DFT results

| Compound | Space group | System | Functional | Remark | Result | lab value |
|---|---|---|---|---|---|---|
| H2Cd2O3 | P-3m1 | - | QSGW | - | computed minimum vertical band gap 3.156 eV | - |
| CO2 | R-3m | - | DD-PBE0 | - | computed minimum vertical band gap 12.79 eV | - |
| trirutile TiLi2F6 | - | - | evGW0@r2SCAN | - | computed minimum vertical band gap 9.529 eV | - |
| SnHgAg2Se3Te | Cm | - | HSE12 | - | computed minimum vertical band gap 0.673 eV | - |
| Mg2PbSnSe4 | Pmm2 | - | HSE06 | - | computed minimum vertical band gap 1.520 eV | - |
| CCl3F3Sn | C2/m | - | LDA | - | computed minimum vertical band gap 3.890 eV | - |
| VSn2Al3Ca3O14 | P321 | - | r2SCAN0 | - | computed minimum vertical band gap 4.365 eV | - |
| Zn5MgS6 | C222 | - | r2SCANh | - | computed minimum vertical band gap 3.587 eV | - |
| Cu2SiSe3 | P21/c | - | M11 | - | computed minimum vertical band gap 6.688 eV | - |
| CdCsAs3O6 | R3 | - | HSE06@PBE | - | computed minimum vertical band gap 3.934 eV | - |
| AlPO2Se2 | P1 | - | HSE06 | - | computed minimum vertical band gap 3.868 eV; harmonic mean of the directional hole effective masses 1.089 m_e; Hill-averaged shear modulus GH 18.89 GPa; Young's modulus (Voigt–Reuss–Hill average) 45.42 GPa; νH 0.202; polycrystalline longitudinal elastic wave velocity vl 4.000 km/s | - |
| BiSb3SeTe5 | - | 2D sheet, uniaxial ΔL/L0 = +4% along the in-plane direction orthogonal to a shortest lattice vector | HSE06@PBE | - | computed minimum vertical band gap 1.296 eV | - |
| HfZr2S2Se4 | P3m1 | (0001) in-plane biaxial strain of -1.5% | LDA (VWN) | doubtful: the gap is so narrow that the bands may be crossed or inverted | computed minimum vertical band gap 0.838 eV | - |
| RuO4 | C2/c | (001) in-plane biaxial strain of -1% | GW (G0W0 from PBEsol) | - | computed minimum vertical band gap 4.794 eV | - |
| Al4ScN5 | Immm | (001) in-plane biaxial strain of -2.4% | r²SCAN | - | computed minimum vertical band gap 2.155 eV | Sc0.20Al0.80N (wurtzite, P63mc): band gap 5.4 eV (film, optical absorption) |
| MgBaSeSO8 | R3 | pressure: 7.5 GPa | PBEsol | - | computed minimum vertical band gap 4.254 eV | - |
| Ag2CrSe2F | Pmmn | spins alternating (010) planes | HSE06 | - | computed minimum vertical band gap 0.595 eV; max. atomic spin moment ms 3.101 μB | - |
| COS | R3m | +2% biaxial strain in the (10-10) plane | DD-r2SCANH | - | computed minimum vertical band gap 8.928 eV | - |
| NaS | Cmce | - | HSE06 | - | computed minimum vertical band gap 3.082 eV; harmonic mean of the directional hole effective masses 1.466 m_e | - |
| PbHgBeSe4 | I-4 | - | HSE06 | - | computed minimum vertical band gap 0.865 eV; harmonic mean of the directional hole effective masses 0.221 m_e | - |
| X2-Sc2SiO5 | C2/c | - | r2SCAN+rVV10 | - | computed minimum vertical band gap 5.046 eV | - |
| SbOI | P4/nmm | - | HSE06+D3 | - | computed minimum vertical band gap 2.412 eV; optical transition energy (median) 5.245 eV | - |
| RbGeBiI6 | P312 | - | HSE06 | - | computed minimum vertical band gap 3.136 eV; harmonic mean of the directional hole effective masses 6.737 m_e | - |
| SnPbO3 | I4/mcm | - | rMS-RPBEl | - | computed minimum vertical band gap 2.146 eV | SnPbO3 (Fd-3m): band gap 2.8 eV (powder, UV-vis diffuse reflectance) |